[r2SCAN+rVV10] Na2InSn (Pmmm): cell volume per atom = 25 Å³ per atom
[r2SCAN+rVV10] BaCd2 (Fd-3m): cell volume per atom = 30 Å³ per atom
[DFT-r2SCAN] Tc2Os7C (P63/mmc): cell volume per atom = 13 Å³ per atom
[DFT-r2SCAN] AcRh3B2 (P6/mmm): cell volume per atom = 14 Å³ per atom
[DFT-r2SCAN] LiIn(TeO3)2 (P3): cell volume per atom = 16 Å³ per atom
[DFT-r2SCAN] LiAgI2 (P4/mmm): cell volume per atom = 28 Å³ per atom
[DFT-r2SCAN] Zr2AlO (P63/mmc): cell volume per atom = 16 Å³ per atom
[optB86b-vdW] TmOI (P4/nmm): cell volume per atom = 23 Å³ per atom; vs experimental value: volume = 23.22 Å³/atom (diffraction)
[r2SCAN+rVV10] AuTeSe (P2/c): cell volume per atom = 25 Å³ per atom
[DFT-r2SCAN] Pt3Ge2 (Cmcm): cell volume per atom = 16 Å³ per atom; vs experimental value: Pt3Ge2 (Pnma): volume = 15.83 Å³/atom (diffraction)
[DFT-HSE06] NaScS2 (R-3m): cell volume per atom = 20 Å³ per atom
[DFT-PBEsol] LiZnGa (Imm2): cell volume per atom = 15 Å³ per atom
[r2SCAN+D4] LiBiTe2 (P4mm): cell volume per atom = 31 Å³ per atom
[r2SCAN+rVV10] Bi2MgSe4 (I-4m2): cell volume per atom = 27 Å³ per atom
[DFT-r2SCAN] LiNiZnSi (F-43m): cell volume per atom = 12 Å³ per atom
[r2SCAN+rVV10] CuAl3 (P4/mmm): cell volume per atom = 15 Å³ per atom